formula	symmetry	method	result	experiment
Ag3 Sb1	Pmmn, No. 59	r2SCAN meta-GGA	average volume per atom 19 Å^3/atom	volume 19.03 Å³/atom (diffraction)
TiCu2Ga	Fm-3m	WC	density of electronic states g(E) within roughly 0.2 eV on either side of the Fermi level 0.414 states/eV per atom; average band velocity magnitude at E$_F$ 5.056 10⁵ m/s	-